When NiZrF6 in Fm-3m (-1.5% biaxial strain in the (001) plane) is calculated with HSE06, the volume is 15.7 Å³/atom.
When Mg2Rh4AlSi in P4/mmm is calculated with MACE-MPA-0 (machine-learned potential), the volume is 13.9 Å³/atom.
We ran CHGNet 0.3.0+D3(BJ) (machine-learned potential) on bismite (Bi2O3) (+1.6% biaxial strain in the (001) plane) (remark: doubtful: it relaxed to a cell whose proportions differ from the given one's by over 8%) and found that its volume is 16.4 Å³/atom. In the lab, unstrained Bi2O3 (P21/c) shows a volume of 16.51 Å³/atom (diffraction).
We ran HISS on Cd3Hg3Se5Te in P3m1 and found that its volume is 29.6 Å³/atom.
We ran PBEsol on SrPdGe3 in I4mm and found that its volume is 20.2 Å³/atom.
When ScZrTaO6 in P42nm (-2.4% biaxial strain in the (001) plane) is calculated with MACE-MPA-0+D3(BJ) (machine-learned potential), the volume is 12.0 Å³/atom.
When Tl2TiBr6 in C2/m is calculated with PBEsol, the volume is 29.5 Å³/atom.
We ran PET-MAD-S 1.6 (machine-learned potential) on KGa2F7 in Cmmm and found that its volume is 12.1 Å³/atom.
We ran MACE-MPA-0 (machine-learned potential) on YPdZnGa2 in I-4m2 and found that its volume is 18.6 Å³/atom.
When NbAg in P4/nmm is calculated with PBEsol, the volume is 17.0 Å³/atom.
When CsInBr3 in Imm2 (-3% biaxial strain in the (001) plane) is calculated with PBEsol, the volume is 41.4 Å³/atom.
We ran vdW-DF2 on TiNbCSi in Pmm2 and found that its volume is 14.9 Å³/atom.
When In2GaAsPSb in Cm is calculated with PET-MAD-S 1.6 (machine-learned potential), the volume is 27.4 Å³/atom.
We ran PET-OMAD-S (machine-learned potential) on ZrVSi in P4/nmm and found that its volume is 15.9 Å³/atom. Experimentally, it has a volume of 16.41 Å³/atom (diffraction).
When ordered Mg0.75Zn0.25O in P-6m2 (+0.75% biaxial strain in the (0001) plane) is calculated with LAK, the volume is 11.3 Å³/atom.
We ran r2SCAN on AgAlTe2 in Pmn21 (-1.6% biaxial strain in the (100) plane) and found that its volume is 30.6 Å³/atom. In experiments on unstrained AgAlTe2 (I-42d), the volume is 29.31 Å³/atom (diffraction).